Calculated properties

weberite-type Gd3NbO7 (No. 63) by DFT (r2SCAN) => volume 13.7 Å³/atom
Sc3InN0.5C0.5 (No. 221), random substitutional alloy by DFT (r2SCAN) => volume 18.2 Å³/atom
ScSb3Te6 (R-3m) by r²SCAN+rVV10 => volume 32.4 Å³/atom
CrSeS (No. 164) by r²SCAN+rVV10 => volume 18.7 Å³/atom
pseudowollastonite-type strontium germanate (No. 15) by DFT (r2SCAN) => volume 16.0 Å³/atom; vs measured: volume 15.91 Å³/atom (293 K, diffraction)
Ti2.25Zr0.75Si (P42/n), random alloy by DFT (r2SCAN) => volume 17.5 Å³/atom
yttrium iron boride YFeB (No. 129) by r²SCAN+rVV10 => volume 15.7 Å³/atom
calcium vanadium oxide Ca2V3O8 (No. 12) by r²SCAN+U => volume 12.0 Å³/atom
Mn0.5Sc0.5IrSi (No. 62), random substitutional alloy by DFT (r2SCAN) => volume 15.2 Å³/atom
rubidium thulium zinc bromide RbTmZnBr6 (No. 149) by r²SCAN+rVV10 => volume 34.5 Å³/atom
zinc telluride (ZnTe) (No. 63) by r²SCAN+rVV10 => volume 24.3 Å³/atom; vs measured: ZnTe (F-43m): volume 28.22 Å³/atom (diffraction)
sudovikovite (platinum diselenide) by r²SCAN+rVV10 => volume 21.2 Å³/atom; vs measured: volume 20.18 Å³/atom (diffraction)
molybdenum dichloride dioxide (MoO2Cl2) (No. 25) by r²SCAN+rVV10 => volume 23.7 Å³/atom
WS1.5Se0.5 (No. 194), random substitutional alloy by r²SCAN+rVV10 => volume 18.8 Å³/atom
Ta5Si2.25Ga0.75 (No. 140), random substitutional alloy by DFT (r2SCAN) => volume 16.0 Å³/atom
Ag2BiSbS4 (Imma) by DFT (r2SCAN) => volume 21.8 Å³/atom